DFT results

h-magnesium oxide, +0.75% axial strain in the [0001] direction by GGA-PBE (remark: without LO-TO splitting) => highest phonon wavenumber at q = 0 (without LO–TO splitting) 518 cm⁻¹; vs expt.: unstrained MgO (rocksalt, Fm-3m): highest zone-centre phonon 396 cm⁻¹ (single crystal, 300 K, infrared spectroscopic ellipsometry)